Pb6In10S21 (C2/m): calculated and measured properties

### Volume
| source | value | notes |
|---|---|---|
| r2SCAN meta-GGA | 22.96 Å³/atom | calculated |
| measured | 22.65 Å³/atom | diffraction |